DFT results

Compound, Space group, Case, Functional, Remark, Result, observed
B2PAs, P3m1, -2.4% biaxial strain in the (0001) plane, PBEsol, -, softest optical mode frequency at q = 0 (negative if unstable) 170.7 cm^-1; one-third of the trace of the high-frequency dielectric tensor 9.503; direction-averaged n(0) 3.083; birefringence Δn (ne − no) 0.161, -
C2H8ClN5O, #2, -, rVV10, -, mean atomic volume 9.5 Å3/atom, "volume 9.67 Å³/atom (120 K, diffraction)"
Hf6CoS2, P-62m, -, r2SCAN+rVV10, -, mean atomic volume 17.4 Å3/atom, -
Si2H2Cl4, #14, pressure: 4 GPa, SevenNet-0+D3(BJ) (machine-learned potential), without LO-TO splitting, ω_max(Γ) 2165 cm^-1, -
MoTaS4, #187, under uniaxial strain of -0.5% in the [0001] direction, rev-vdW-DF2, -, electronic density of states near the Fermi level (within about 0.2 eV) 0.410 states/eV per atom, -
As3N5, C2/c, -, PBEsol, -, softest optical mode frequency at q = 0 (negative if unstable) -196.7 cm^-1; one-third of the trace of the high-frequency dielectric tensor 5.183; direction-averaged n(0) 2.277, -
ordered BaS0.25Se0.75, #166, -, PET-MAD-S 1.6 (machine-learned potential), without LO-TO splitting, ω_max(Γ) 218 cm^-1, -
MgCd3Zn2Te6, #156, -, PET-OMAD-S+D3(BJ) (machine-learned potential), -, softest optical mode frequency at q = 0 (negative if unstable) 16.87 cm^-1, -
PdCuSn4, #123, -, HSE06, -, electronic density of states near the Fermi level (within about 0.2 eV) 0.330 states/eV per atom, -
Hf3Ge2, P4/mbm, -, HSE06, -, mean atomic volume 18.8 Å3/atom, -
Ba2SrCaS4, P-1, -, PET-OMat-S+D3(BJ) (machine-learned potential), -, B0 50 GPa, -
cubic antiperovskite Ba3SnO, -, -, r2SCAN, -, density 5.562 g/cm³; mean NN distance 2.959 angstrom; lattice parameter a 5.465 angstrom; average Sn-site bond length (12 nearest neighbors) 3.864 angstrom, a = 5.448 Å (diffraction)
ScHfN, P-6m2, at 5 GPa, OFR2, -, calculated bandgap energy 0.00 eV, -
K2CdGe, #63, pressure: 1 GPa, SCAN+rVV10, -, calculated bandgap energy 0.17 eV, -
TiNbCo3Al3, #25, -, r2SCAN, doubtful, electronic density of states near the Fermi level (within about 0.2 eV) 0.553 states/eV per atom; spin polarization near the Fermi level 0.23 %; maximum local spin moment 1.618 μ_B, -
Cs2PbCrCl6, #225, (101)-layered antiferromagnetic order, PBEsol, -, total magnetic moment per atom 0.00 μ_B/atom, -
Ga2Al4AsBi5, P3m1, -, PET-OMAD-S (machine-learned potential), -, mean atomic volume 30.2 Å3/atom, -
K2FeSe2O6, #166, -, r2SCAN, -, E_form -1.38 eV atom⁻¹, -
Pd6NiBi, #123, -, HSE03, -, calculated bandgap energy 0.00 eV, -
Ta2Ag9Ni, #123, -, r2SCAN+rVV10, -, electronic density of states near the Fermi level (within about 0.4 eV) 0.781 states/eV per atom; spin polarization near the Fermi level 14.52 %; maximum local spin moment 1.395 μ_B, -
ordered Ga0.25Al0.75P, #25, under biaxial strain of +1.5% in the (100) plane, SevenNet-0+D3(BJ) (machine-learned potential), -, mean atomic volume 20.5 Å3/atom, -
FeIrSe3, #36, -, LDA, doubtful: it includes the strain energy of another functional's geometry, E_form -0.29 eV atom⁻¹, -
ScAgMo2O8, #164, -, PBEsol, without LO-TO splitting, ω_max(Γ) 961 cm^-1, -
In3P2Sb, I4/mmm, at 1 GPa, HSE06, -, calculated bandgap energy 0.00 eV, -
Rb2ZnH4, #139, -, BEEF-vdW, -, mean atomic volume 17.3 Å3/atom, -
In3GaAl2As6, #8, -, HSE06, -, calculated min. direct gap 1.231 eV; median energy of optical transitions 4.742 eV, -
ScBiO3, C2/m, -, mBJ, -, calculated bandgap energy 3.29 eV, -
Y3MoO6, #148, -, PBEsol, "doubtful: a missing or small moment may come from starting with too little spin, or none", mean atomic volume 12.9 Å3/atom, -
U2Co2Ga, #127, -, PBEsol, doubtful, electronic density of states near the Fermi level (within about 0.2 eV) 1.539 states/eV per atom, -
Mg2CdZnSe4, #8, -, vdW-DF-cx, -, me* 0.13 m_0, -
Ag2HgSnSe4, Pmn21, +2% uniaxial strain along [010], PBEsol, -, mean atomic volume 27.5 Å3/atom, unstrained Ag2HgSnSe4 (Pmn21): volume 27.13 Å³/atom (diffraction)
TiTa3C4, #12, -, r2SCAN, -, "density 12.14 g/cm³; mean NN distance 2.201 angstrom; lattice parameter a 10.41 angstrom; b lattice parameter 3.139 angstrom; c-axis lattice parameter 5.436 angstrom; ∠(a, c) of the conventional cell 100.1 deg", -